With HSE, we obtain for CuFe$_3$O$_6$ (space group Ia$\bar{3}$) a calculated least direct gap of 1.62 eV, a density of 5.34 g/cm³ and an energy above competing phases of 104 meV/atom. Calculations on Ta$_2$SiO$_7$ (space group P$\bar{1}$) with r2SCAN+rVV10 yield a density of 6.63 g/cm³, an energy above competing phases of 18 meV/atom and a cohesive energy of 7.23 eV/atom. Calculations on Li6Mn2O5F3 (space group Cc) with HSE yield a largest atomic moment of 3.26 μB, a magnetisation of 0.00 T and a lead of parallel spins over the best other order of -15 meV per magnetic atom. Calculations on Ge$_2$MoN$_4$ (space group P6$_3$/mmc) (ISPIN = 1) with r²SCAN yield an energy of formation of -0.3 eV/atom. With r²SCAN, we obtain for RbB$_2$F$_7$ (space group P1) a calculated least direct gap of 8.81 eV. Calculations on Ni$_2$ZrGe (space group P6$_3$/mmc) with the RPA on formation and cohesion (on r2SCAN's orbitals) yield a cohesive energy by the RPA of 5.20 eV per atom. Calculations on B$_2$TeS$_2$ (space group Cmcm) with r2SCAN+rVV10 yield a density of 2.82 g/cm³, an energy above competing phases of 267 meV/atom and a cohesive energy of 4.38 eV/atom. With r²SCAN, we obtain for Cu$_2$SiO$_3$(O$_2$) (space group P2/c) a volume of 11 Å³/atom. With r²SCAN, we obtain for the (01$\bar{1}$5) surface plane of Zr$_2$Nb$_4$Mn$_7$ (space group R$\bar{3}$m) a work function of 3.7 eV. Calculations on LiMg$_2$AlTe$_4$ (space group I$\bar{4}$2m) with G₀W₀@r2SCAN yield a calculated excess of the least direct gap over the band gap by G0W0, before the exciton of 0.00 eV. Calculations on sodium acid fluoride (NaHF$_2$) (space group R$\bar{3}$m) with r²SCAN yield an energy of formation of -2.4 eV/atom. Experiment gives NaHF2 (R-3m) a formation enthalpy of -920.5 kJ/mol (298.15 K, evaluated thermochemical table). Calculations on Ba$_2$HfReN$_5$ (space group P2$_1$/c) with r²SCAN yield a volume of 17 Å³/atom. With r2SCAN+U, we obtain for CaTi$_2$O$_4$ (space group Cmcm) a shear modulus of 98 GPa and a Young's modulus of 247 GPa. With r2SCAN+rVV10, we obtain for the (112) surface plane of Ba$_4$Au$_2$BiSb (space group P4/mmm) a surface energy of 0.6 J/m2. With r2SCAN+U, we obtain for copper manganite (CuMn$_2$O$_4$) (space group P2$_1$/c) (remark: the magnetic order is undecided) a largest atomic moment of 3.35 μB, a magnetisation of 0.00 T and a lead of parallel spins over the best other order of -69 meV per magnetic atom. With r²SCAN, we obtain for Ti$_4$Mn$_4$N (space group R$\bar{3}$m) a bulk modulus of 99 GPa. With r2SCAN+rVV10, we obtain for MgCoTe$_3$ (space group P2$_1$) a density of 5.78 g/cm³, an energy above competing phases of 98 meV/atom, a cohesive energy of 3.29 eV/atom and a states at Fermi level of 0.17 per eV per atom. Calculations on Al3Si (space group P21/m) with r²SCAN yield a net moment of 0.0 μB/atom. With r²SCAN, we obtain for AgNbO4 (space group Immm) an energy of formation of -1.5 eV/atom. With r²SCAN, we obtain for Sc$_6$MnNi (space group Amm2) (ISPIN = 1) an energy of formation of 0.0 eV/atom. Calculations on GaTaO$_3$ (space group R3m) with r²SCAN yield a density of 7.74 g/cm³ and a cohesive energy of 6.13 eV/atom. With r2SCAN+rVV10, we obtain for Zn$_4$SnO$_5$ (space group P2$_1$) a density of 5.47 g/cm³, an energy above competing phases of 32 meV/atom and a cohesive energy of 4.04 eV/atom. Calculations on Ge$_3$WN$_6$ (space group P3m1) with r²SCAN yield an energy of formation of -0.2 eV/atom. Calculations on RePdP$_2$ (space group P2/m) with r2SCAN+rVV10 yield a volume of 15 Å³/atom. With r²SCAN, we obtain for Cu$_3$GaO$_6$ (space group C2/m) a calculated band gap of 0.4 eV. Calculations on Ga$_2$RuO$_5$ (space group Cmcm) with r²SCAN yield a net moment of 0.0 μB/atom. Calculations on Be$_2$PCl (space group I$\bar{4}$2d) with diffusion Monte Carlo on cohesion (with LDA's fixed nodes, against r2SCAN) yield a correction by diffusion Monte Carlo to the cohesive energy of -0.20 eV per atom. Calculations on YPSe$_3$ (space group Pna2$_1$) with r2SCAN+rVV10 yield an energy of formation of -1.1 eV/atom. With r²SCAN, we obtain for Sc2ZrAl (space group P4/mmm) (remark: the magnetic order is undecided) a largest atomic moment of 0.37 μB, a magnetisation of 0.00 T, a size of the spin polarisation at Fermi level of 0.00 % and a lead of parallel spins over the best other order of -1 meV per magnetic atom. With r²SCAN, we obtain for Re$_4$IrC (space group Pmm2) a shear modulus of 237 GPa and a Young's modulus of 595 GPa. With r2SCAN+rVV10, we obtain for GaGeCO6 (space group P-1) a largest atomic moment of 0.58 μB, a magnetisation of 0.00 T and a lead of parallel spins over the best other order of -14 meV per magnetic atom. With r2SCANh, we obtain for Be$_7$B$_2$C$_3$ (space group P6$_3$mc) a volume of 7 Å³/atom.